SrRh6As4 (P-6m2): calculated and measured properties

Lattice constant c: calculated: r2SCAN 3.831 Å | expt.: 3.823 Å (diffraction)
Lattice constant a: calculated: r2SCAN 7.242 Å | expt.: 7.214 Å (diffraction)
Volume: calculated: r2SCAN 15.84 Å³/atom; PBE 16.17 Å³/atom; LDA 15.2 Å³/atom | expt.: 15.66 Å³/atom (diffraction)